| Crystal | Space group | measured | Theory | Result |
|---|---|---|---|---|
| Gd3Al5O12 garnet | - | optical gap = 5.87 eV (garnet, UV/vis absorption) | hybrid DFT (HSE06) | calculated Eg (direct) 5.99 eV; calculated energy gap including spin-orbit interaction 5.97 eV |
| LuZnF5 | C2/c | - | PBE0 | calculated Eg (direct) 8.53 eV; mass density 4.15 g/cm³; energy relative to competing phases 57 meV atom⁻¹ |
| LaBiO2S | Cmcm | - | hybrid DFT (HSE06) | calculated Eg (direct) 3.43 eV; calculated energy gap including spin-orbit interaction 3.03 eV; mass density 7.45 g/cm³; energy relative to competing phases 65 meV atom⁻¹ |
| kesterite-type copper magnesium tin selenide | - | - | hybrid DFT (HSE06) | calculated Eg (direct) 0.97 eV; calculated energy gap including spin-orbit interaction 0.89 eV |
| LiCa2NiN2 | P42/mnm | - | DFT (r2SCAN) | calculated Eg (direct) 0.23 eV |
| ordered CdAs0.5P0.5 | P21/c | - | hybrid DFT (HSE06) | calculated Eg (direct) 1.09 eV |
| Pb4MgSeS4 | I4/m | - | hybrid DFT (HSE06) | calculated Eg (direct) 1.68 eV; calculated energy gap including spin-orbit interaction 1.12 eV |
| aluminum tantalate (AlTaO4) | I41md | AlTaO4 (alumotantite, Pbcn): density = 7.47 g/cm³ | hybrid DFT (HSE06) | calculated Eg (direct) 4.35 eV; mass density 7.32 g/cm³; energy relative to competing phases 52 meV atom⁻¹ |
| PbBi4Ta2O11Te | Ima2 | - | hybrid DFT (HSE06) | calculated Eg (direct) 1.95 eV |
| CaLaNb2O3N3 | Pmc21 | - | hybrid DFT (HSE06) | calculated Eg (direct) 3.05 eV; mass density 5.79 g/cm³ |
| half-Heusler YNiBi | F-43m | - | hybrid DFT (HSE06) | calculated Eg (direct) 1.19 eV |
| GaSe3 | P-1 | - | hybrid DFT (HSE06) | calculated Eg (direct) 2.76 eV; mass density 3.87 g/cm³; energy relative to competing phases 25 meV atom⁻¹ |
| Cu2Mg2Hg3CdGa2Te10 | C2 | - | DFT (r2SCAN) | calculated Eg (direct) 0.59 eV |
| BeAl2SiO6 | Pnma | - | hybrid DFT (HSE06) | calculated Eg (direct) 7.93 eV |
| BaCaZn2O4 | P21/c | - | hybrid DFT (HSE06) | calculated Eg (direct) 3.77 eV |
| MgCo2O4 | Fd-3m | - | DFT (r2SCAN) | calculated Eg (direct) 1.78 eV |
| Zn2TeSe | I-42d | ZnSe0.5Te0.5 (alloy, F-43m): band gap = 2.3 eV, band gap = 2.12 eV | HSE06+D3 | calculated Eg (direct) 2.37 eV; calculated energy gap including spin-orbit interaction 2.16 eV; mass density 5.66 g/cm³; energy relative to competing phases 13 meV atom⁻¹ |
| Ge18Si5 | I-43m | - | DFT (r2SCAN) | calculated Eg (direct) 1.31 eV |
| GaAl2As3 | Imm2 | - | hybrid DFT (HSE06) | calculated Eg (direct) 2.32 eV |
| VSbO3 | R-3 | - | hybrid DFT (HSE06) | calculated Eg (direct) 2.68 eV |
| AgBiO2 | R-3m | - | hybrid DFT (HSE06) | calculated Eg (direct) 3.04 eV |
| zinc-blende gallium arsenide | - | band gap = 1.4 eV (zincblende), density = 5.3 g/cm³ (zincblende, 300 K) | hybrid DFT (HSE06) | calculated Eg (direct) 1.28 eV; mass density 5.24 g/cm³ |
| PbCu2O2 | C2/c | band gap = 1.7 eV (powder, optical measurement) | r²SCAN+U | calculated Eg (direct) 1.41 eV |
| AgZn2InSe4 | I-42m | - | DFT (r2SCAN) | calculated Eg (direct) 0.94 eV |